{"formula": "ordered GeS0.5Se0.5", "sg": "P2_1/m", "case": "freestanding sheet, number of layers: 1", "xc": "DFT-LDA", "theoretical band gap Eg [eV]": 1.27, "measured": "bulk GeS0.5Se0.5 (alloy, Pnma): band gap = 1.28 eV (optical absorption)"}
{"formula": "Cs6OBr3Cl", "sg": "R-3c", "xc": "DFT (r2SCAN)", "remark": "doubtful", "hole effective mass mh* harmonically averaged over directions [m_0]": 8.861}
{"formula": "intermetallic MgAg3", "sg": "I4/mmm", "case": "(100) facet, 6.1 Å slab", "xc": "PW91", "N(E) within ~0.2 eV of EF [states/eV per atom]": 0.322}
{"formula": "ordered Al0.5Ga0.5P", "sg": "P3m1", "case": "(11-20) facet, 3.9 Å slab", "xc": "HSE06@PBE", "electron affinity χ [eV]": 3.49}
{"formula": "LiNiOS", "sg": "P3m1", "case": "(11-20) facet, 6.0 Å slab", "xc": "BLYP", "surface energy [J m-2]": 0.09}
{"formula": "ZrGeTe4", "sg": "Cmc2_1", "case": "(110) facet, 3.8 Å slab", "xc": "DFT (PBE)", "surface energy [J m-2]": 0.31}
{"formula": "NaN3 (sodium nitride)", "sg": "C2/m", "case": "(100) facet, 11.8 Å slab", "xc": "optB86b-vdW", "remark": "doubtful: it includes the strain energy of another functional's geometry", "surface energy [J m-2]": 0.28}
{"formula": "InGaSb2", "sg": "R3m", "case": "Te substituting for Sb (next to 4 In), 25% Te", "xc": "DFT (PBE)", "remark": "doubtful", "N(E) within ~0.4 eV of EF [states/eV per atom]": 0.336}
{"formula": "Ta2NbN3 (tantalum niobium nitride)", "sg": "Pmm2", "case": "neutral V_N (site 2 of 4), 24-atom supercell, referenced to the pure elements", "xc": "DFT (PBEsol)", "E_f [eV]": 3.77}
{"formula": "Na2PtO2", "sg": "Immm", "case": "(010) surface, 4.6 Å film", "xc": "rVV10", "remark": "doubtful: it includes the strain energy of another functional's geometry", "surface energy [J m-2]": 0.80}
{"formula": "TaSnSe4 (tantalum tin selenide)", "sg": "P2/m", "case": "freestanding sheet, number of layers: 1", "xc": "r2SCAN+rVV10", "remark": "doubtful: it includes the strain energy of another functional's geometry", "formation energy from the elements [eV/atom]": -0.56}
{"formula": "MgZr", "sg": "R-3m", "xc": "DFT (PBEsol)", "N(E) within ~0.2 eV of EF [states/eV per atom]": 0.572, "mean carrier speed at the Fermi energy [10⁵ m/s]": 4.313}
{"formula": "ordered Sc0.8In0.2N", "sg": "R-3m", "case": "neutral O_i, 30-atom supercell, referenced to the pure elements", "xc": "PW91", "remark": "doubtful: it includes the strain energy of another functional's geometry", "E_f [eV]": 0.33}
{"formula": "CdZnF4", "sg": "Cmmm", "case": "(100) surface, 13.9 Å film", "xc": "PET-OMAD-S+D3(BJ) (machine-learned potential)", "surface energy [J m-2]": 0.70}
{"formula": "LaScTaNbO8", "sg": "I-4", "xc": "DFT (PBE)", "remark": "doubtful: the cell and its end members may not have kept one structure", "enthalpy of mixing ΔH_mix from the I-4 end members LaScNb2O8 and LaScTa2O8 [meV per atom]": 1.318}
{"formula": "intermetallic Pt3Au2Ag", "sg": "Amm2", "case": "(010) facet, 6.9 Å slab", "xc": "DFT (PBEsol)", "surface energy [J m-2]": 1.74}
{"formula": "ScFeCl6", "sg": "R3", "case": "sheet, 2 layers", "xc": "DFT-LDA", "theoretical band gap Eg [eV]": 0.64}
{"formula": "HfSnSe4 (hafnium tin selenide)", "sg": "P2/m", "case": "freestanding sheet, 3L", "xc": "DFT (PBE)", "N(E) within ~0.2 eV of EF [states/eV per atom]": 0.228}
{"formula": "cristobalite-type BAsO4", "case": "(100) facet, 4.6 Å slab", "xc": "PBE+D3(BJ)", "remark": "doubtful: it includes the strain energy of another functional's geometry", "surface energy [J m-2]": 1.40}
{"formula": "ordered Mg0.2Zn0.8S", "sg": "R3m", "case": "(11-20) facet, 5.8 Å slab", "xc": "LDA+U", "remark": "doubtful: it includes the strain energy of another functional's geometry", "surface energy [J m-2]": 0.68}
{"formula": "ordered InTe0.5Se0.5", "sg": "R3m", "case": "freestanding sheet, 2L", "xc": "PBE+D3(BJ)", "mean nearest-neighbour (NN) spacing [Å]": 2.747, "distance between the outermost atomic planes [Å]": 13.99, "average spacing between neighboring layers [Å]": 8.518}
{"formula": "B20 NiSi", "sg": "P213", "case": "(001) surface, 8.9 Å film", "xc": "DFT (PBEsol)", "mean nearest-neighbour (NN) spacing [Å]": 2.310, "film thickness (nucleus to nucleus) [Å]": 7.634, "shortest interatomic contact [Å]": 2.257}
{"formula": "Cd3F2Br4", "sg": "I4/mmm", "case": "(100) facet, 4.0 Å slab", "xc": "DFT-LDA", "theoretical direct gap Eg,dir [eV]": 1.601}
{"formula": "K4I2BrCl", "sg": "I4/mmm", "xc": "WC", "conduction-band effective mass [m_0]": 0.32}
{"formula": "CrFeRh2", "sg": "Pmmm", "xc": "MACE-MPA-0 (machine-learned potential)", "modulus of rigidity (Hill average) [GPa]": 96.38, "Young's modulus E in the Hill approximation [GPa]": 245.5, "polycrystalline Poisson's ratio ν (Hill average)": 0.274, "polycrystalline longitudinal sound velocity [km s⁻¹]": 5.605, "transverse sound velocity vt of the polycrystalline aggregate [km s⁻¹]": 3.129, "θD from the mean sound velocity [K]": 438.6}
{"formula": "corundum-type Rh2O3", "case": "(0001) facet, 14.0 Å slab", "xc": "DFT (PBE)", "surface energy [J m-2]": 1.18}
{"formula": "Hg2ZnTeS2", "sg": "Imm2", "case": "(100) surface, 6.4 Å film", "xc": "DFT (PBE)", "VBM depth below vacuum [eV]": 5.58}
{"formula": "alpha-GeSe", "sg": "Pnma", "case": "freestanding sheet, number of layers: 1", "xc": "HSE06@PBE", "VBM depth below vacuum [eV]": 4.75, "measured": "GeSe (orthorhombic (GeS-type, Pnma)): ionisation energy = 5.47 eV (photoemission)"}
{"formula": "Li6Cl5Br", "sg": "P2/m", "case": "F_Cl (site 2 of 3), 1 out of 10", "xc": "DFT (PBEsol)", "substitution energy [eV]": -1.52}
{"formula": "intermetallic PtBi2", "sg": "I4/mmm", "xc": "MACE-MPA-0 (machine-learned potential)", "atomic volume [Å3/atom]": 25.8, "measured": "PtBi2 (Pa-3): volume = 25.08 Å³/atom (diffraction)"}
{"formula": "α-MgH2", "sg": "P42/mnm", "case": "(001) surface, 12.0 Å film", "xc": "HSE06@PBE", "theoretical band gap Eg [eV]": 4.47}
{"formula": "InAl2GaAs3Sb", "sg": "P1", "case": "Ge substituting for Sb (site 2 of 2), 16.7% Ge", "xc": "DFT-LDA", "theoretical ε(lowest unoccupied) − ε(highest occupied) [eV]": 0.000}